DFT results

PBEsol run on Sc3RhGaAl2SnGe (space group Ima2, No. 46) finished: volume = 18.0 Å³/atom
HSE06 run on GaBAs2 (space group Pmc2_1, No. 26) finished: volume = 17.8 Å³/atom
HSE06 run on Hg7Al intermetallic (space group Fm-3m, No. 225) finished: volume = 24.5 Å³/atom
PET-OMAD-S+D3(BJ) (machine-learned potential) run on Hf2N2BrI (space group Pmm2) finished: volume = 20.9 Å³/atom
r2SCAN run on magnesium chloride MgCl2 (space group Fm-3m, No. 225) finished: volume = 21.0 Å³/atom; vs expt.: MgCl2 (P-3m1): volume 22.68 Å³/atom (diffraction)
TM run on ordered In0.8Al0.2As0.2Sb0.8 (space group R3m, No. 160), ε_biax = -0.5% in the (0001) plane finished: volume = 31.8 Å³/atom
MS2 run on potassium bromide KBr3 (space group R-3m, No. 166) finished: volume = 47.1 Å³/atom
PBEsol run on FePt intermetallic (space group R-3m, No. 166) finished: volume = 13.5 Å³/atom; vs expt.: FePt (P4/mmm): volume 13.80 Å³/atom (diffraction)